Calculated properties

Formula & Symmetry & Case & experimental value & Theory & Remark & Result \\
\hline
NiSiP & F-43m, No. 216 & - & - & PBEsol & - & formation enthalpy -0.26 eV/atom \\
Li2AgAl3Te6 & P31m & - & - & PBEsol & - & formation enthalpy -0.46 eV/atom \\
zinc-blende magnesium selenide & - & -0.75% biaxial strain parallel to (110) & unstrained MgSe (phase not stated): density = 4.21 g/cm³ & r2SCAN & - & mass density 3.302 g/cm^3; mean distance to the closest neighbouring atom 2.562 Å; shortest Se–X distance (X in the first shell) 2.562 Å; maximum first-shell bond length around selenium 2.568 Å; perpendicular strain ε⊥ along the (110) normal 0.681 % \\
ordered Na0.5Li1.5SrS2 & Cm, No. 8 & cell parameters taken from NaLi3Sr2Se4 & - & WC+SOC & - & calculated lowest direct bandgap 2.834 eV \\
ordered Hg0.4Zn0.6S0.2Se0.8 & R3m, No. 160 & (11-20)-plane biaxial strain: +3.6%, cell clamped out of plane & - & PET-OMAD-S (machine-learned potential) & without LO-TO splitting & top zone-centre optical mode 273 cm^-1 \\
Y6Zn4AlGa & C2/m & - & - & PBEsol & - & compression modulus 68 GPa \\
BaSrCl4 & P4/nmm & 2 + 2 superlattice & - & LDA+SOC & doubtful & direction-averaged hole mass mh (harmonic mean) 1.170 mₑ \\
SrPd5 & P6/mmm, No. 191 & - & density = 9.266 g/cm³ (Cu5Ca type), a = 5.383, c = 4.392 Å (diffraction) & r2SCAN & - & mass density 9.241 g/cm^3; mean distance to the closest neighbouring atom 2.766 Å; unit cell dimension a 5.413 Å; c-axis lattice parameter 4.388 Å; average distance from the Pd site to its first coordination shell 2.698 Å \\